DFT results

We ran HSE06, with r2SCAN's spin-orbit correction on La$_{2}$MgO$_{6}$Sn (space group P2$_{1}$/c) and found that its computed band gap energy E$_{g}$ of the photodiode material is 5.78 eV. We ran DFT (r2SCAN) on NTi$_{3}$Zr (space group Pm$\bar{3}$m) and found that its ratio of the second-largest to the largest principal plasma energy is 1, its flat-surface solar absorptance is 41 %, its visible light transmission (VLT) at 10 nm film thickness is 20 %, its quasi-static Q$_{LSPR}$ (−ε$_{1}$/ε$_{2}$) at 633 nm is 0.00, its R at 633 nm is 54 % and its variation of reflectance R with polarisation at 633 nm is 0 points. We ran DFT (r2SCAN) on the (102) O$_{3}$SeZn$_{4}$ surface (space group I$\bar{4}$2m) and found that its E$_{vac}$ − E$_{VBM}$ is 6.02 eV. When BRuTa (space group Pmma) is calculated with DFT (r2SCAN), the D$_{calc}$ is 13.41 g/cm^3, the E$_{hull}$ (compound itself excluded from the hull) is 15 meV atom⁻¹, the cohesive energy is 7.48 eV/atom and the total DOS at the Fermi energy is 0.53 per eV per atom. We ran r2SCAN with the coupling to phonons on ZrGe (space group Pnma) and found that its r2SCAN electronic specific heat coefficient γ, including any spin-orbit correction is 0.88 mJ/(mol K²). We ran r2SCANh on GaInMgO$_{4}$ (space group R3m) and found that its ε$_{∞}$ is 3.51, its lowest optical phonon frequency at Γ is 106 cm⁻¹ and its frequency of the highest optical mode at the Γ point (LO–TO splitting included) is 698 cm⁻¹. We ran Boltzmann equation in r2SCAN+U on monoclinic NaNiO$_{2}$ (temperature: 300) (remark: without scattering by spins) and found that its average lattice thermal conductivity at 300 K from the Boltzmann transport equation with r2SCAN+U is 17.05 W/m·K, its lowest directional κ$_{L}$ at 300 K (r2SCAN+U, phonon BTE) is 8.30 W/m·K and its ratio of maximum to minimum directional lattice thermal conductivity at 300 K from the Boltzmann transport equation with r2SCAN+U is 3.57. When the (001) surface of MoPt (space group Pmma) is calculated with DFT (r2SCAN), the γ$_{surf}$ is 2.38 J/m^2. When pyrochlore Y2Hf2O7 (space group Fd-3m) is calculated with Boltzmann equation in the hybrid HSE06, the average fractional linewidth Γ/ω at T = 300 K from the HSE06 phonon BTE is 25.22 %. We ran DFT (r2SCAN) on BaSr2Ga4 (space group Immm) and found that its formation enthalpy is -0.51 eV/atom. When ZnGa5O8 (space group F-43m) is calculated with DFT (r2SCAN), the net magnetic moment μ is 0.00 μB per atom. We ran DFT (r2SCAN) on sulvanite-type Cu$_{3}$NbTe$_{4}$ and found that its D$_{calc}$ is 6.22 g/cm^3, its E$_{hull}$ (compound itself excluded from the hull) is -101 meV atom⁻¹ and its cohesive energy is 3.76 eV/atom. We ran hybrid DFT (HSE06) on Nd3BiO4Cl4 (space group Pmm2) and found that its volume per atom is 18.7 Å³/atom. We ran DFT (r2SCAN) on orthorhombic CaF$_{3}$Rb and found that its net magnetic moment μ is 0.00 μB per atom. When GdZnAsO (space group P4/nmm) is calculated with DFT (r2SCAN) (remark: without scattering by spins), the lattice thermal conductivity κ$_{a}$ at 300 K from r2SCAN BTE calculations is 7.73 W/m·K, the b-axis lattice thermal conductivity at 300 K from the Boltzmann transport equation with r2SCAN is 7.73 W/m·K, the c-axis κ$_{lat}$ at 300 K from first-principles Boltzmann transport (r²SCAN) is 2.76 W/m·K, the directionally averaged lattice thermal conductivity κ$_{l}$ at 300 K for a monoisotopic composition (Peierls–Boltzmann equation, r2SCAN) is 6.13 W/m·K and the maximum directional lattice thermal conductivity at 300 K from the Boltzmann transport equation with r2SCAN is 7.73 W/m·K. When Mg4ZnSe5 (space group Cmc21) is calculated with HSEsol, the ε$_{∞}$ is 4.60, the lowest optical phonon frequency at Γ is 32 cm⁻¹ and the frequency of the highest optical mode at the Γ point (LO–TO splitting included) is 345 cm⁻¹. When Ca3GeN3 (space group R-3) is calculated with an optimally tuned hybrid (PBE-based, with a spin-orbit correction), the min. direct gap minus E$_{g}$ (optimally tuned hybrid DFT) is 0.39 eV. We ran DFT (r2SCAN) on YIn(BO3)2 (space group R-3) and found that its lattice thermal conductivity κ$_{a}$ at 300 K from r2SCAN BTE calculations is 11.02 W/m·K, its b-axis lattice thermal conductivity at 300 K from the Boltzmann transport equation with r2SCAN is 11.02 W/m·K, its c-axis κ$_{lat}$ at 300 K from first-principles Boltzmann transport (r²SCAN) is 9.34 W/m·K, its MFP below which phonons contribute 50% of κ$_{lat}$ at 300 K (r²SCAN, BTE) is 45.5 nm, its directionally averaged lattice thermal conductivity κ$_{l}$ at 300 K for a monoisotopic composition (Peierls–Boltzmann equation, r2SCAN) is 10.56 W/m·K and its four-phonon (4ph) share of scattering among the phonons responsible for heat transport at 300 K from the Peierls–Boltzmann equation in r2SCAN is 4.9 %. We ran DFT (r2SCAN) on the (110) BS$_{4}$Sc$_{5}$ surface (space group I4/m) and found that its γ$_{surf}$ is 0.92 J/m^2. When CuRu2V3O12 (space group P-1) is calculated with r2SCAN+U, the volume per atom is 13.1 Å³/atom. When Ge$_{4}$InPd$_{2}$Y$_{4}$ (space group C2/m) is calculated with DFT (r2SCAN), the net magnetic moment μ is 0.00 μB per atom. When L12 Ir$_{3}$Ti (space group Pm$\bar{3}$m) is calculated with r2SCAN, from the Fermi surface, the ⟨ω$_{p}$⟩ is 5.88 eV. We ran DFT (r2SCAN) on SrInAlTe4 (space group P4/nbm) and found that its high-frequency dielectric constant ε$_{∞}$ (r2SCAN) is 7.26. When Cr$_{2}$O$_{6}$Te (space group P4$_{2}$/mnm) is calculated with hybrid DFT (HSE06) (remark: with a line 83% as strong at 678 cm⁻¹), the position of the strongest IR peak (HSE06) is 534 cm⁻¹. We ran HISS on cubic perovskite GeO$_{3}$Sr and found that its computed electronic band gap at the HISS level is 3.04 eV and its computed HISS minimum direct gap minus fundamental gap is 0.70 eV. In experiments on it, the band gap is 2.7 eV (cubic perovskite). We ran DFT (r2SCAN) on NTa$_{2}$Zr (space group P4/nmm) and found that its bandwidth of hyperbolic dispersion is 0.00 eV, its chroma √(a*² + b*²) is 4, its perceptual lightness L* is 78, its a* value is 2, its CIELAB yellow-blue coordinate b* is 3 and its smallest principal value of ħω_p is 3.85 eV. When the (001) Hf$_{2}$Pt$_{3}$Zn surface (space group P4mm) is calculated with DFT (r2SCAN), the γ$_{surf}$ is 1.87 J/m^2. When Sb$_{8}$Se$_{3}$ (space group R$\bar{3}$m) is calculated with r2SCAN+D4, the volume per atom is 29.4 Å³/atom. When Re2C (space group R3m) (spin-orbit: if heavy) is calculated with the Boltzmann equation for a metal (on r2SCAN's electron-phonon coupling, with PBEsol's spin-orbit correction), the ρ$_{ph}$(300 K) from r2SCAN with any SOC correction is 17.35 μΩ cm, the ρ$_{ph}$(300 K) along the best-conducting direction (r2SCAN, SOC-corrected where applicable) is 12.93 μΩ cm, the resistivity anisotropy ρ$_{max}$/ρ$_{min}$ (r2SCAN, with any spin-orbit correction) is 1.62, the r2SCAN electron mean free path at 300 K, including any spin-orbit correction is 6.2 nm, the τ$_{Drude}$ (300 K, r2SCAN, SOC-corrected where applicable) is 8.4 fs and the ρ(300 K) for 8 nm × 8 nm wire (r2SCAN, SOC-corrected where applicable) is 17.8 μΩ cm. We ran r2SCAN+rVV10 on BrF$_{2}$Nd (space group R$\bar{3}$m) (remark: 4f levels left out) and found that its computed E$_{gap}$ is 5.51 eV. When Ga$_{2}$Mn$_{3}$O$_{8}$ (space group C2/m) is calculated with r2SCAN+U, the D$_{calc}$ is 4.85 g/cm^3 and the E$_{hull}$ (compound itself excluded from the hull) is 12 meV atom⁻¹. We ran r2SCAN+rVV10 on joséite-A (Bi$_{4}$S$_{2}$Te) and found that its net magnetic moment μ is 0.00 μB per atom.